Computed values

TaVNb2O10 (space group P1) was studied in PET-MAD-S 1.6+D3(BJ) (machine-learned potential), where its volume equals 13.3 Å³/atom. Within DFT (PBEsol), In3GaN4 (space group Pm) is found to have a lattice constant a of 5.578 Å, a lattice constant b of 3.434 Å and a lattice constant c of 5.981 Å. The (100) surface of La2NiS4 (space group I4/mmm) (4.7 Å film) was studied in DFT (PBE), where its net magnetic moment equals 0.07 μB/atom. Within r2SCAN meta-GGA, NaSbSSe (11-20) (space group R3m) (film thickness 10.2 Å) is found to have an ionization energy of 4.85 eV. Within WC, TiCd (100) (space group P4/nmm) (film thickness 10.0 Å) is found to have a density of states within about 0.2 eV of the Fermi level of 0.981 states/eV per atom. Within r2SCAN+D3(BJ), Pb incorporated on the Al sublattice (Pb_Al) in InGa3Al2P6 (space group Pmm2) (1-in-4 replacement) (remark: doubtful: it includes the strain energy of another functional's geometry) is found to have a substitution energy of 2.73 eV. Within PBE+rVV10L, CoIrSi2 (space group Pmn21) is found to have a volume of 13.0 Å³/atom. Within PET-OMat-S (machine-learned potential), ZrTi5N6 (space group C2/m) (remark: without LO-TO splitting) is found to have a highest zone-center phonon frequency of 604 cm-1. Within DFT (PBEsol), Mg3Zn2O5 (100) (space group C2/m) (film thickness 8.6 Å) is found to have a surface energy of 2.67 J/m2. A two-dimensional structure of WS2 (tungsten(IV) sulfide) (space group P6_3/mmc) (3 layers thick) was studied in rSCAN, where its ionization energy equals 5.38 eV. In experiments on WS2 (R3m), the ionisation energy is 5.74 eV (film, 1 layer). SnGe2O6 (space group C2) was studied in PBEsol+D3 (remark: doubtful: it includes the strain energy of another functional's geometry), where its energy of mixing from GeO2 and SnO2 in the P3221 structure equals -8.367 meV/atom. A (110)-oriented film of WGeSi (around 14 angstroms thick, outermost germanium swapped out for titanium) was studied in DFT (PBE), where its net magnetic moment equals 0.12 μB/atom. ScAlB2N4 (space group Pm) was studied in DFT (PBEsol), where its mean electronic relative permittivity equals 6.146 and its long-wavelength refractive index (mean over directions) equals 2.479. Within DFT (PBEsol), a (010)-oriented film of HfVO4 (~13 Å slab cut parallel to {110} of the tetragonal parent structure, with Se occupying the outermost O sites) is found to have a calculated band gap of 0.00 eV. NiCuAl (110) (space group F-43m) (film thickness 5.9 Å) was studied in DFT (PBE), where its surface energy equals 1.19 J/m2. Hf2Ti2C3N (space group R-3m) was studied in DFT (PBEsol), where its density of states within about 0.4 eV of the Fermi level equals 0.227 states/eV per atom. Within DFT (PBE), the neutral P vacancy (V_P) in BaSr2P2O8 (space group R-3m) (cell size N_atoms = 26) is found to have a mean outward shift of the defect site's first shell of neighbours of -0.339 Å and a largest shift of a host atom of 1.760 Å. Zn5SeTe4 (space group R3m) was studied in DFT (PBE) (remark: doubtful: it includes the strain energy of another functional's geometry), where its formation energy equals -0.35 eV/atom. Within r2SCAN meta-GGA, a neutral Ta-on-Ti antisite defect (Ta_Ti) in TiTaSi4 (space group F222) (36 atoms per supercell, pure elements as reference) (remark: doubtful: it includes the strain energy of another functional's geometry) is found to have a formation energy of 0.40 eV. The (10-10) surface of In (space group P63/mmc) (11.6 Å film) was studied in PBE+D3, where its density of states within about 0.2 eV of the Fermi level equals 0.467 states/eV per atom. Within DFT (PBEsol), the (101) surface of SnSi2 (space group I41/amd) (4.0 Å film, hydrogen-capped) is found to have an ionization energy of 4.70 eV. A two-dimensional structure of Bi2Te2Se (space group R-3m) (2 layers thick) was studied in MS2, where its electron affinity equals 4.63 eV. The (110) surface plane of Si2N2O (disilicon dinitride oxide) (space group Cmc2_1) (film thickness 9.4 Å) was studied in PBE0@PBE, where its calculated smallest direct gap equals 6.136 eV. RuCuAl (110) (space group F-43m) (film thickness 4.0 Å) was studied in DFT (PBEsol), where its calculated band gap equals 0.00 eV.